First-principles data

At the PBE level, Hg₂Mn in P6/mmm shows a ρ of 12.21 g/cm^3, an energy relative to the most stable decomposition products of 376 meV/atom, a cohesive energy of 1.04 eV/atom and a Fermi-level density of states of 0.65 per eV per atom.
At the r2SCAN+rVV10 level, Cs2NaPbCl6 in Fm-3m shows a V/N of 30.8 Å^3/atom.
According to PBE, SnLu₃N in Pm3̄m has an enthalpy of formation of -0.97 eV/atom.
At the r2SCAN+rVV10 level, LaMnPO in P4/nmm shows a V/N of 17.9 Å^3/atom.
According to r2SCAN, AuCs₆O₂Cl in P6̄m2 has a V/N of 37.0 Å^3/atom.
According to PBE, Ga₄V₂Sc in I4/mmm has a V/N of 15.7 Å^3/atom.
According to r2SCAN, NiSeS in P2/m has a V/N of 17.3 Å^3/atom.
At the PBE level, PbFCl-type BaClF shows a net magnetization of 0.00 Bohr magnetons per atom.
According to r2SCAN, Os₂CaGe₂ in I4/mmm has a V/N of 18.1 Å^3/atom.
According to r2SCAN+rVV10, TaRb₃Te₅ in P6₃/m has a V/N of 36.0 Å^3/atom.
According to PBE, Rh₂Ta₉B₈ in Immm has an enthalpy of formation of -0.72 eV/atom.
At the r2SCAN+U level, Pb2CrOsO6 in P4/mmm shows a V/N of 12.2 Å^3/atom.
At the PBE0 level, Mg₃B₄O₉ in C2/c shows an enthalpy of formation of -2.65 eV/atom.
According to r2SCAN+rVV10, Mg₂BaBr₆ in P3̄1m has a ρ of 3.87 g/cm^3, an energy relative to the most stable decomposition products of 56 meV/atom and a cohesive energy of 3.56 eV/atom.
According to r2SCAN, GaCuU in P6₃/mmc has a ρ of 11.66 g/cm^3, an energy relative to the most stable decomposition products of -34 meV/atom, a cohesive energy of 4.29 eV/atom and a Fermi-level density of states of 0.81 per eV per atom.
According to r2SCAN+U fit to orders, Cr₂Co₃F₁₅ in C2/c has a spin-wave bandwidth (total-energy mapping method) of 67 meV, a Weiss constant from a fit to ordered spin states of -402 K, a spin-wave speed c from a spin model fitted to the energies of magnetic orderings of 11.2 km/s and a molecular-field Néel point (fit to ordered spin states) of 483 K.
At the r2SCAN level, Sn₂CoZr₆ in P6̄2m shows a bulk modulus K of 115 GPa.
According to r2SCAN, KClO4 in C2/c has an energy relative to the most stable decomposition products of 42 meV/atom.
According to r2SCAN+U, Mo₃Ni₂O₈ in P6₃mc has an enthalpy of formation of -1.67 eV/atom.
At the HSEsol level, ZnK₂S₂ in Ibam shows a V/N of 25.5 Å^3/atom.
According to r2SCAN, NbBeCsO₄ in P6₃ has an enthalpy of formation of -2.74 eV/atom.
At the r2SCAN+U level, FeAlB₂O₆ in R3̄ shows a shear modulus G of 124.4 GPa and a Young's modulus of elasticity of 312 GPa.
According to r2SCAN+rVV10, SnKCsI₆ in R3 has a ρ of 4.55 g/cm^3, an energy relative to the most stable decomposition products of 16 meV/atom and a cohesive energy of 2.54 eV/atom.
At the r2SCAN level, NiPrTeO₆ in C2 shows a ρ of 6.01 g/cm^3 and an energy relative to the most stable decomposition products of 7 meV/atom.
According to r2SCAN, CrCdF₆ in R3̄ has a V/N of 13.3 Å^3/atom. In the lab, it shows a volume of 13.42 Å³/atom (diffraction).
According to PBE, CaBaSi in P4/nmm has a net magnetization of 0.00 Bohr magnetons per atom.
According to r2SCAN, Ge-IV has a net magnetization of 0.00 Bohr magnetons per atom.
According to r2SCAN+rVV10, La₂TeI₂ in R3̄m has an enthalpy of formation of -1.73 eV/atom.
According to HSE06, Ga₄CdSb₄Te in Cm has a calculated energy band gap of 0.88 eV. When Ga4CdSb4Te (alloy, F-43m) is measured, the band gap is 0.8 eV (300 K, handbook value).
At the r2SCAN0 level, CrVO4-type GaPO4 in Cmcm shows a V/N of 10.1 Å^3/atom. Measurements on GaPO4 (P3121) find a volume of 12.74 Å³/atom (293 K, diffraction).
According to G0W0 with the Bethe-Salpeter equation (from r2SCAN), BeB₂F₈ in I4̄2d has a calculated G0W0+BSE optical gap of 11.97 eV, a lowest zero-momentum exciton energy EX (G0W0/BSE) of 12.02 eV and a calculated excitonic binding energy entering the optical bandgap of 2.55 eV.
According to r2SCAN, EuRh2H4 in I41/a has a bulk modulus K of 99 GPa.